First-principles data

crystal & space group & method & remark & result & lab value \\
\hline
B20 NiSi & P213 & DFT-r2SCAN & - & mean atomic volume 11.1 Å³/atom & NiSi (Pnma): volume 12.15 Å³/atom (diffraction) \\
Pb4S2SeTe & I-4m2 & DFT-HSE06 & - & formation energy per atom -0.51 eV/atom & - \\
BaSr2As2 & P-3m1 & DFT-PBEsol & - & minimum optical phonon frequency ω_min at the Γ point (imaginary modes negative) 68.63 cm-1; one-third of the trace of the high-frequency dielectric tensor 7.737; directionally averaged long-wavelength refractive index 2.781 & - \\
ordered BCl1.5I1.5 & No. 174 & optPBE-vdW & - & G_Hill 2.72 GPa; aggregate Young's modulus Y (VRH) 7.05 GPa; elastic tensor component C11 12.01 GPa; elastic tensor component C12 1.90 GPa; elastic tensor component C13 3.96 GPa & - \\
LiInSeS & I212121 & SevenNet-l3i5 (machine-learned potential) & without LO-TO splitting & maximum zone-center phonon frequency (no LO-TO splitting) 341 cm-1 & - \\
MgLaYAl & F-43m & DFT-PBEsol & - & cell length a 7.465 Å; mass density 4.456 g cm⁻³; average distance from each atom to its closest neighbor 3.232 Å & - \\
Ba2TaNbO6 & Fm-3m & PBEsol+DMFT & - & calculated bandgap 0.00 eV & - \\
Ta4W3 & No. 139 & DFT-PBEsol & - & minimum optical phonon frequency ω_min at the Γ point (imaginary modes negative) 55.16 cm-1 & - \\